First-principles data

Formula  Space group  System  lab value  Functional  Volume [Å³/atom]
AgCd2S4Tl  No. 112  -  -  r2SCAN+rVV10  25.1
LiRbSe  No. 129  -  -  r2SCAN+rVV10  26.0
AuRbTe  No. 63  -  AuRbTe (P63/mmc): volume 32.81 Å³/atom (diffraction)  r2SCAN+rVV10  36.8
INdO  No. 129  -  -  DFT (PBE)  29.0
Sr3ZnSb2O9  P-3m1  -  -  r2SCANh  12.7
Ca3NeO4Tl2  No. 166  -  -  r2SCAN+rVV10  17.6
strontium cobaltate  No. 194  -  SrCoO3 (Pm-3m): volume 11.23 Å³/atom (diffraction)  r2SCAN meta-GGA  11.7
zircon-type LuVO4  I41/amd  -  volume 12.80 Å³/atom (298 K, diffraction)  r2SCAN meta-GGA  12.8
CaN2  I4/mmm  -  -  r2SCANh  12.9
InTm2  No. 139  -  InTm2 (P63/mmc): volume 26.58 Å³/atom (diffraction)  r2SCAN meta-GGA  27.1
CaGaMg2N3  No. 186  -  -  r2SCAN meta-GGA  12.6
KFeIrF7  Imma  -  -  r2SCAN meta-GGA  15.1
CdK2N12  No. 12  -  -  r2SCAN meta-GGA  15.9
monoclinic aluminum orthoniobate  No. 12  -  -  HSE06 hybrid DFT  11.7
Rb2PdS6  Pccm  -  -  r2SCAN+rVV10  26.4
Mn2Cu2BeP2  Cmcm  -  -  r2SCAN+rVV10  12.2
HgPtY  No. 62  -  -  r2SCAN meta-GGA  21.6
YOF  R-3m  no spin  -  HSE06+D3  13.1
AsCaNa  No. 216  -  -  HSE06 hybrid DFT  27.8
BaCu2As4  Fddd  -  -  r2SCAN+rVV10  21.9
H6IrLa  No. 166  -  -  DFT (PBE)  9.8
Hg2AlCl4  P-1  -  -  r2SCAN+D4  27.8
Ba2Br5Rb  No. 140  -  -  DFT (PBE)  38.5
CdCr2Te4  No. 227  -  -  r2SCAN meta-GGA  28.4